Task: estimate the DFT (r2SCAN) result for a (100)-oriented HfWO4 surface (space group No. 129) (7.1 Å thick layer) (remark: doubtful: the cells may differ in a second way, such as a distortion that only some of them made, so their differences needn't come from the stated change).
Answer: work function 3.5 eV

Q: What does DFT (PBEsol) give for a (100)-oriented RuCu5 surface (space group No. 12) (7.7 Å thick layer)?
A: The calculated band gap is 0.0 eV.

Q: What does DFT (r2SCAN) give for a neutral vacancy on the Al sublattice (VAl) (site 4 of 4) in NbMoPt2Al4 (space group No. 25) (calculated in a cell of 32 atoms)?
A: The density of states within about 0.4 eV of the Fermi level is 0.625 states/eV per atom.

Task: estimate the optB88-vdW result for a (0001)-oriented D019 WIr3 surface (6.6 Å thick layer).
Answer: density of states within about 0.2 eV of the Fermi level 0.683 states/eV per atom

Task: estimate the PET-OMat-S (machine-learned potential) result for a neutral vacancy on the Se sublattice (VSe) (next to 6 Mg) in Mg2Pb5S5Se2 (space group No. 8) (42-atom cell, chemical potentials of the pure elements).
Answer: formation energy 2.2 eV

Q: What does r2SCAN+SOC give for Sn replacing Ge (SnGe) in Ti2Ge (space group No. 139) (1 out of 10)?
A: The density of states within about 0.4 eV of the Fermi level is 0.936 states/eV per atom.

Q: What does DFT (PBEsol) give for CaVAs2O8 (space group No. 12)?
A: The shear modulus (Hill average) is 44.70 GPa, the Young's modulus (Hill average) is 109.2 GPa, the largest spin moment on one atom is 0.806 μB, the Poisson's ratio (Hill average) is 0.221, the longitudinal speed of sound in a polycrystal is 5.582 km/s and the transverse speed of sound in a polycrystal is 3.340 km/s.

Task: estimate the PET-OMat-S (machine-learned potential) result for Ga substituting for Al in V6AlSn (space group Pm-3) (1 in 4).
Answer: substitution energy -0.1 eV

Q: What does DFT (LDA) give for a (11-20)-oriented Sc4Ir3Ag surface (space group No. 166) (11.4 Å thick layer)?
A: The work function is 3.6 eV.

Q: What does hybrid DFT (HSE06) give for the (110) surface of LaNiBi (space group F-43m) (4.7 Å film)?
A: The electron affinity is 2.4 eV.

Q: What does r2SCAN+D3(BJ) give for tritin tetraoxide (space group No. 14)?
A: The volume is 16 Å³/atom.

Q: What does DFT (PBEsol) give for the (110) surface of CoPt2Cu (space group P4/mmm) (5.7 Å film)?
A: The work function is 5.3 eV.

Task: estimate the hybrid DFT (HSE06) result for BaSr2IrO6 (space group No. 12).
Answer: calculated band gap 1.7 eV

Q: What does DFT (r2SCAN) give for a neutral Ta vacancy (next to 3 Mo, 4 Si and 8 Ta) in Ta3MoSi2 (space group Fmm2) (36-atom cell)?
A: The mean outward shift of the defect site's first shell of neighbours is -0.025 Å and the largest shift of a host atom is 0.128 Å.

Task: estimate the DFT (LDA) result for a neutral vacancy on the Y sublattice (VY) in YGaF6 (space group No. 225) (calculated in a cell of 32 atoms).
Answer: net spin moment of the cell 3 μB and largest spin moment on one atom 0.301 μB

Task: estimate the DFT (r2SCAN) result for the (110) surface of Fe3Pt2Ni5 (space group P4/mmm) (3.7 Å film).
Answer: work function 4.9 eV

Q: What does DFT (r2SCAN) give for a neutral vacancy on the Se sublattice (VSe) (next to 4 Cd) in Cd4ZnS3Se2 (space group No. 8) (calculated in a cell of 30 atoms)?
A: The mean outward shift of the defect site's first shell of neighbours is -0.335 Å and the largest shift of a host atom is 0.645 Å.

Q: What does DFT (PBEsol) give for a neutral vacancy on the O sublattice (VO) (site 2 of 4) in InCu3Ga4O8 (space group No. 25) (calculated in a cell of 32 atoms) (remark: doubtful)?
A: The net spin moment of the cell is 0.096 μB.

Q: What does DFT (r2SCAN) give for a (010)-oriented GaAl2AsSb2 surface (space group No. 8) (4.2 Å thick layer)?
A: The calculated smallest direct gap is 1.832 eV.

Task: estimate the DFT (r2SCAN) result for CrWTiHf2N5 (space group No. 44) (remark: doubtful).
Answer: magnetic moment 0.2 μB/atom

Task: estimate the DFT (r2SCAN) result for W replacing Ge (WGe) in Ga2GeO5 (space group No. 58) (1 out of 4).
Answer: net spin moment of the cell 1.944 μB

Task: estimate the vdW-DF-cx result for a (11-20)-oriented BaRhPd2Ga4 surface (space group No. 166) (8.5 Å thick layer).
Answer: work function 3.5 eV

Task: estimate the r2SCAN-L result for Pb substituting for Ge in Mg3Sc3CuGe2 (space group P31m) (1 in 6).
Answer: density of states within about 0.4 eV of the Fermi level 0.482 states/eV per atom

Q: What does hybrid DFT (HSE06) give for a (010)-oriented MgSbSe2Br surface (space group No. 12) (7.9 Å thick layer)?
A: The ionization potential is 6.3 eV.

Q: What does BLYP give for a (010)-oriented ordered CdS0.75Te0.25 surface (space group No. 8) (4.2 Å thick layer)?
A: The ionization potential is 5.7 eV.

Q: What does DFT (PBEsol) give for Na replacing Ba (NaBa) (site 3 of 3) in hexagonal perovskite Ba5Nb4O15 (1 out of 5)?
A: The net spin moment of the cell is 0.949 μB and the largest spin moment on one atom is 0.133 μB.

Q: What does hybrid DFT (HSE06) give for the (100) surface of Sr2PtZn (space group P21/m) (5.8 Å film) (remark: doubtful: it includes the strain energy of another functional's geometry)?
A: The surface energy is 0.5 J/m2.

Q: What does DFT (PBEsol) give for low-pressure magnesium boronitride?
A: The lattice constant a is 3.536 Å and the lattice constant c is 16.03 Å.
Measurements on it find a = 3.545, c = 16.035 Å (diffraction).

Task: estimate the rev-vdW-DF2 result for Nb2W2Se5Te3 (space group No. 1).
Answer: density of states within about 0.4 eV of the Fermi level 0.577 states/eV per atom

Q: What does DFT (PBEsol) give for Li replacing Cu (LiCu) in CoNiCuAl2 (space group No. 156) (1 out of 6)?
A: The substitution energy is 0.4 eV.

Q: What does DFT (r2SCAN) give for a (010)-oriented TiNb2Mo3 surface (space group No. 35) (4.5 Å thick layer)?
A: The surface energy is 2.5 J/m2.

Task: estimate the DFT (PBEsol) result for Hf replacing Zr (HfZr) (3-fold site) in Zr3GeN2 (space group No. 194) (1 out of 18).
Answer: substitution energy 0.2 eV